DFT results

When Sc₂InGaO₆ (P3̄m1) (biaxial ε_∥ = -2%, (0001) plane) is calculated with r2SCAN0, the calculated band gap is 5.24 eV. When RbMg₄ScAs₄ (P2/m) (biaxial ε_∥ = +2%, (001) plane) is calculated with HSE03, the calculated band gap is 1.02 eV. When CsRbPb₂Sn₂O₇ (P3) (+2% uniaxial deformation along [11̄00]) is calculated with PBE+D3 (remark: doubtful: the cells may differ in a second way, such as a distortion that only some of them made, so their differences needn't come from the stated change), the calculated band gap is 2.75 eV. We ran HSE06@PBE on rocksalt NaBr (Fm3̄m) and found that its calculated band gap is 5.34 eV. Experimentally, NaBr (Fm-3m) has a band gap of 7.1 eV. When W₃MoO₁₂ (I4mm) is calculated with DFT-LDA, the calculated band gap is 0.17 eV. We ran r2SCAN+rVV10 on Ge₈SiC (Imm2) (under +1.12% shear between [100] and [010]) and found that its calculated band gap is 0.00 eV. We ran mBJ on B20 CoSi (P2₁3) (at 6 gigapascals) and found that its calculated band gap is 0.00 eV. When SrZrSe3 (P63/mmc) (at 2 GPa) is calculated with TPSS, the calculated band gap is 0.00 eV. We ran LAK on Sr6CN2S (P4/mmm) and found that its calculated band gap is 0.52 eV. When BaCaF₄ (R3̄m) is calculated with r2SCAN0, the calculated band gap is 9.66 eV. When Rh₄PbAs (R3̄m) is calculated with r2SCAN+rVV10, the calculated band gap is 0.00 eV. When InAlAsSb (Pmm2) (-0.75% biaxial strain in the (100) plane) is calculated with GW (G₀W₀@PBEsol), the calculated band gap is 0.59 eV. When Ge4SSe7 (C2) (+1.5% biaxial strain in the (010) plane, other dimensions held) is calculated with HSE06@PBE, the calculated band gap is 2.67 eV. When MgZnTe₂ (P4̄m2) (with the lattice vectors of CdZnTe₂) is calculated with B3LYP, the calculated band gap is 2.83 eV. When ReO3-type WO₃ (-3% uniaxial deformation along [001]) is calculated with GW (G₀W₀@PBE), the calculated band gap is 0.86 eV. Experiment gives unstrained WO3 (phase not stated) a band gap of 2.8 eV (indirect, approximate). We ran r²SCAN on C14 ZrMn2 (P63/mmc) and found that its calculated band gap is 0.00 eV. When TaMoSe4 (Pmmn) (+3% biaxial strain in the (010) plane) is calculated with DFT-LDA, the calculated band gap is 0.00 eV. We ran DFT-LDA on SrCaTi₂O₆ (P4/mmm) (at 8 gigapascals) and found that its calculated band gap is 1.84 eV. We ran GGA-PBE on wurtzite CuH (biaxial ε_∥ = -1%, (101̄0) plane) and found that its calculated band gap is 0.66 eV. We ran HSE06@PBE on Zn₆SeS₂Te₃ (P31m) (biaxial ε_∥ = +0.8%, (0001) plane) and found that its calculated band gap is 1.19 eV. When SiSSe (P3m1) is calculated with HSE06+D3(BJ), the calculated band gap is 1.32 eV. When fluorite TiO2 (Fm-3m) is calculated with GW (G₀W₀@PBEsol), the calculated band gap is 2.40 eV. Experimentally, TiO2 (anatase, I41/amd) has a band gap of 3.2 eV. When SnHfO3 (R-3) (+3% biaxial strain in the (0001) plane) is calculated with GW (G₀W₀@PBEsol), the calculated band gap is 3.68 eV. When BaSb₂O₆ (P3̄1m) is calculated with PBE0@PBE, the calculated band gap is 5.24 eV.